DFT results

GeSi7 in Pm (+1.2% uniaxial strain along [001]) was studied in r2SCAN (remark: without LO-TO splitting), where its highest zone-center phonon equals 504 cm-1.
When GaSb (F-43m) is measured, the highest zone-centre phonon is 226 cm⁻¹ (by Raman scattering, on a bulk sample). wurtzite GaSb in P63mc was studied in PBEsol (remark: without LO-TO splitting), where its highest zone-center phonon equals 222 cm-1.
In2TeSe in No. 160 was studied in PET-MAD-S 1.6+D3(BJ) (machine-learned potential) (remark: without LO-TO splitting), where its highest zone-center phonon equals 218 cm-1.
As measured, unstrained Sb2Te3 (rhombohedral, R-3m) has a highest zone-centre phonon of 165 cm⁻¹ (Raman spectroscopy). antimony telluride (Sb2Te3) in No. 166 (-1.5% uniaxial strain along [11-20]) was studied in LDA (remark: without LO-TO splitting), where its highest zone-center phonon equals 169 cm-1.